DFT results

r²SCAN+rVV10 predicts that C2F6Te2 (P2_1/c) has a magnitude of the lattice energy of 76.3 kJ/mol.
r²SCAN predicts that K4Bi2O5 (P-1) has a total magnetic moment per atom of 0.00 μB/atom.
r²SCAN+rVV10 gives BeTe2Zn (I-42d) a shear modulus of 33 GPa and a Young's modulus E of 83 GPa.
r²SCAN predicts that CuIrZr (Cmcm) has a ΔH_f of -0.65 eV per atom.
r²SCAN predicts that the (100) surface of Pt2Bi5 (C2/c) has a surface energy per unit area of 0.46 J/m².
r²SCAN gives the (100) face of Co6Mn5Si (Immm) a surface energy per unit area of 2.44 J/m².
r²SCAN predicts that ziesite (copper(II) pyrovanadate) has a total magnetic moment per atom of 0.00 μB/atom.
r²SCANh predicts that NiSnTh (F-43m) has a volume per atom of 23.4 A^3/atom. Experimentally, it has a volume of 23.35 Å³/atom (diffraction).
r²SCAN predicts that the (100) face of Ge4Hf4Ni (C2/m) (NSP calculation) has a WF of 4.26 eV.
HSE06 gives BaO3 (Aea2) a theoretical E_g (direct) of 4.29 eV, a bandgap calculated with spin–orbit coupling (SOC) of 4.29 eV, a crystallographic density D_x of 4.53 g/cm3 and a signed distance to the hull of all other phases (positive above) of 88 meV per atom.
r²SCAN predicts that a neutral N vacancy in Ca4N2S (Pnma) (N-rich) has a ΔE_f of 3.71 eV.
r²SCAN predicts that Fe2AlSi (Pm-3m) (remark: the magnetic order is undecided) has a maximum magnetic moment on an individual atom of 0.21 μ_B, a magnetization of 0.10 T, a spin polarization ratio at the Fermi energy (absolute value) of 59 % and an energetic preference for ferromagnetism over the lowest-lying alternative ordering of 3 meV per magnetic atom.
HSE06 gives Tl2Te3 (Cc) a theoretical E_g (direct) of 1.16 eV and a bandgap calculated with spin–orbit coupling (SOC) of 0.53 eV. Experimentally, Tl2Te3 (C2/c) has a band gap of 0.7 eV (single crystal, conductivity and Hall effect) and a band gap of 0.7 eV.
r²SCAN gives Pd5Se2Sn (I4/mmm) a shear modulus of 27 GPa and a Young's modulus E of 66 GPa.
r²SCANh gives Ba16NbP7O24N8 (Cm) a ΔH_f of -2.62 eV per atom.
HSE06 gives Bi2O2Se (bismuth oxyselenide) (I4/mmm) a theoretical E_g (direct) of 2.21 eV.